DFT results

PBE+D3(BJ) gives aluminium trichloride (C2/m, monoclinic) (-1.2% biaxial strain in the (001) plane) a lowest optical phonon at the zone centre (negative if imaginary) of 116.3 cm⁻¹, a mean electronic relative permittivity of 3.128 and a long-wavelength refractive index (mean over directions) of 1.769. When unstrained AlCl3 (C2/m) is measured, the refractive index is 1.56 (at 589 nm). DFT (PBE) gives Hf2TiN3 (P-3m1) (-3% biaxial strain in the (0001) plane) a density of states within about 0.2 eV of the Fermi level of 0.325 states/eV per atom. PBE+D3(BJ) gives MnBi2Se2Te2 (R3m) (+2% biaxial strain in the (0001) plane, other dimensions held) a mean distance to the nearest neighbour of 2.894 Å, a shortest distance from Bi to its first shell of neighbours of 2.886 Å and a longest distance from Bi to its first shell of neighbours of 3.248 Å. DFT (PBEsol) predicts that ordered Sn0.5Ge0.5Te (C2/m, monoclinic) (C2/m order) has a formation energy of -0.17 eV per atom. Stillinger-Weber (force field) gives ordered Hg0.125Zn0.875Se0.125Te0.875 (Pm, monoclinic) a volume of 28.2 Å³ per atom. PBE+D3(BJ) predicts that copper zinc tin sulphide (I-4, tetragonal) (-1.6% biaxial strain in the (001) plane) has a calculated band gap of 0.47 eV. DFT (PBEsol) predicts that Ta2V2TiC5 (I4/mmm, tetragonal) has a density of states within about 0.2 eV of the Fermi level of 0.477 states/eV per atom. PET-OMat-S (machine-learned potential) predicts that NbMo5N6 (C2/m, monoclinic) (+1.5% uniaxial strain along [001]) has an energy relative to the unstrained cell of 4.258 meV/atom and a uniaxial stress, positive in tension of 8.766 GPa. MS2 predicts that MgLaYO4 (I4mm, tetragonal) has a calculated band gap of 3.01 eV. SevenNet-0 (machine-learned potential) gives gallium(III) phosphate (C2221, orthorhombic) a volume of 15.1 Å³ per atom. Measurements on GaPO4 (C2221) find a volume of 13.89 Å³/atom (diffraction). DFT (PBE) gives BaCr2As2 (I4/mmm, tetragonal) a magnetic moment of 0.00 μB per atom. DFT (PBEsol) gives ordered Hf0.75Zr0.25N (Cmmm, orthorhombic) (-1.5% biaxial strain in the (001) plane) a density of states within about 0.2 eV of the Fermi level of 0.283 states/eV per atom, an energy relative to the unstrained cell of 9.193 meV/atom and a mean in-plane stress, positive in tension of -8.804 GPa. DFT (PBEsol) gives ordered PbS0.5Se0.5 (C2/m, monoclinic) (+2% biaxial strain in the (001) plane) a volume of 27.7 Å³ per atom. DFT (PBE) gives NaCuInGaO4 (P3m1, trigonal) a density of states at the Fermi level of 0.158 states/eV per atom. hybrid DFT (HSE06) gives Ca4AsNbS8 (C2/m, monoclinic) (on the lattice of Ca4SbNbS8) a calculated band gap of 0.62 eV. DFT-LDA predicts that Al3PAs2 (P3m1, trigonal) has a lattice constant a of 3.943 Å, a lattice constant c of 19.32 Å, a density of 3.341 g/cm³ and a mean distance to the nearest neighbour of 2.402 Å.